Calculated properties

We ran SOGGA on CsSrH2F (space group P4/mmm) and found that its theoretical direct gap Eg,dir is 2.372 eV.

We ran HSE on Mg6ZnO7 (space group Immm, no. 71) and found that its theoretical direct gap Eg,dir is 5.590 eV.

We ran HSE on c-Zr3N4 (space group I-43d) and found that its theoretical direct gap Eg,dir is 1.556 eV. Measurements on Zr3N4 (I-43d) find a band gap of 1.6 eV (cubic (c-Zr3N4)).

We ran DD-RSH-CAM on MgCd2HgS4 (space group Pm) (+2.4% uniaxial strain along [001], other dimensions held) and found that its theoretical direct gap Eg,dir is 2.591 eV.

When GaAl3B2P6 (space group P3m1) (on the lattice of GaAl3B2As6) is calculated with r²SCAN, the theoretical direct gap Eg,dir is 0.931 eV.

When ordered In0.4Al0.6P (space group I-4m2, no. 119) (external pressure of 3 GPa) is calculated with HISS, the theoretical direct gap Eg,dir is 2.354 eV.

When ordered BaZr0.5Ti0.5O3 (space group Fm-3m, no. 225) (+1.5% uniaxial deformation along [111]) is calculated with r2SCAN0+SOC, the theoretical direct gap Eg,dir is 4.855 eV.

When ZnGeO3 (zinc metagermanate) (space group Amm2, no. 38) is calculated with HSEsol, the theoretical direct gap Eg,dir is 3.196 eV.

When ordered Cd0.5Mg0.5Se0.5Te0.5 (space group I2_12_12_1, no. 24) is calculated with TASK, the theoretical direct gap Eg,dir is 2.897 eV.

We ran LDA on ordered AgScS1.5Se0.5 (space group C2, no. 5) (under biaxial strain of -2% in the (001) plane) and found that its theoretical direct gap Eg,dir is 1.972 eV.

We ran r2SCAN+D3(BJ)-ATM on ordered K0.5Rb0.5TlO (space group Cm, no. 8) and found that its theoretical direct gap Eg,dir is 2.074 eV.

When BaS3 (barium trisulfide) (space group Cmcm, no. 63) (in the BaSe3 lattice) is calculated with M06-2X, the theoretical direct gap Eg,dir is 4.218 eV. In experiments on BaS3 (P-421m), the optical gap is 2.6 eV (give or take 0.1, at room temperature, from a Tauc plot of transmittance, on a polycrystalline film).

We ran HSE on Rb2AuI (space group Fm-3m, no. 225) and found that its theoretical direct gap Eg,dir is 3.332 eV.

We ran HSE on InAl5N6 (space group P31m) (on the lattice of GaAl5N6) and found that its theoretical direct gap Eg,dir is 4.784 eV.

We ran HSE on Sc2ZnO4 (space group R3m, no. 160) (external pressure of 4 GPa) and found that its theoretical direct gap Eg,dir is 4.824 eV.

We ran HSE on n = 3 Ruddlesden–Popper Sr4Ti3O10 (under biaxial strain of -1.6% in the (110) plane) and found that its theoretical direct gap Eg,dir is 3.627 eV.